Computed values

Formula	Space group	Case	Method	Remark	Result	measured
orthorhombic Cu2Pd2Pt2FeCr	C222	-	PBEsol+DMFT	not the ground state	maximum long-time d-shell magnetic moment in the paramagnetic phase 3.748 μ_B; maximum equal-time d-shell moment 3.939 μ_B	-
BaZn2GaGe	I-4m2	-	GGA-PBEsol	-	cell volume per atom 21 Å³ per atom	-
rhombohedral In2Y2BN5	R-3m	-	GGA-PBEsol	doubtful	mean high-frequency relative permittivity 10.99; polarization-averaged long-wavelength refractive index 3.315	-
orthorhombic Sn2OFBr	Cmme	-	revM11	-	theoretical bandgap energy 7.3 eV	-
tetragonal ZnAgCa2	P4/mmm	-	r²SCAN	doubtful	avg. Fermi velocity v_F 5.464 10⁵ m/s	-
rhombohedral ordered CdS0.8Se0.2	R3m	-	B3LYP	-	lowest q = 0 optical phonon frequency ν_opt (minus sign if imaginary) 29.47 cm-1	-
WRuIr2	I-4m2	on the lattice of WRuNi2	DFT-LDA	-	theoretical bandgap energy 0.0 eV	-
orthorhombic ordered Cs0.75Rb0.25Br	Cmmm	-	HSE	-	theoretical minimum direct band gap 5.419 eV	-
tetragonal Au4Ti	I4/m	-	HSE	-	ΔH_f -0.3 eV per atom	-
monoclinic YBS3	C2/m	+2.25% biaxial strain in the (001) plane	r²SCAN	-	lowest q = 0 optical phonon frequency ν_opt (minus sign if imaginary) 102.2 cm-1	-
LaNiGe	I41md	-	PET-OMat-S (machine-learned potential)	-	bulk elastic modulus 85 GPa	-
orthorhombic H5NBr2	Imm2	-	PBEsol+D3(BJ)	-	lowest q = 0 optical phonon frequency ν_opt (minus sign if imaginary) 64.25 cm-1	-
tetragonal CuPdPtHf	I-4m2	-	HSE	-	lowest q = 0 optical phonon frequency ν_opt (minus sign if imaginary) 123.2 cm-1	-
In3Ga2As4Sb	R3m	at 1.5 GPa	PET-OMAD-S (machine-learned potential)	-	cell volume per atom 26 Å³ per atom	-
orthorhombic GaS	Fmm2	-	rVV10	without LO-TO splitting	highest optical phonon frequency at Γ 343 cm-1	GaS (layered hexagonal, P63/mmc): highest zone-centre phonon = 359 cm⁻¹ (Raman spectroscopy)
orthorhombic Al3Ru	Pmmn	-	DFT-LDA	-	cell volume per atom 15 Å³ per atom	-
monoclinic CdN6	C2	-	r²SCAN	-	CBM effective mass 0.79 m_e	-
zinc-blende InP	F-43m	-1% biaxial strain in the (110) plane	r2SCAN0	-	theoretical bandgap energy 2.5 eV	unstrained InP (sphalerite, F-43m): band gap = 1.35 eV (at Γ)
R-Nb2O5	C2/m	-3% uniaxial strain along [001]	HSE	-	theoretical bandgap energy 3.5 eV	unstrained Nb2O5 (U3O8 type): band gap = 3.3 eV
orthorhombic Mg3PbSe2Te2	Amm2	-	AK13	-	mean high-frequency relative permittivity 5.199; polarization-averaged long-wavelength refractive index 2.280	-
monoclinic CaAs2	P21/m	-	DFT-LDA	-	lowest q = 0 optical phonon frequency ν_opt (minus sign if imaginary) 72.95 cm-1	-
trigonal Mn5Ge	P-3m1	-	r²SCAN	-	lowest q = 0 optical phonon frequency ν_opt (minus sign if imaginary) 78.03 cm-1	-
rhombohedral HfSc2MgO6	R-3	-	MACE-MPA-0 (machine-learned potential)	-	cell volume per atom 12 Å³ per atom	-
trigonal Al8CuTiW2	P312	-	GGA-PBEsol	without LO-TO splitting	highest optical phonon frequency at Γ 393 cm-1	-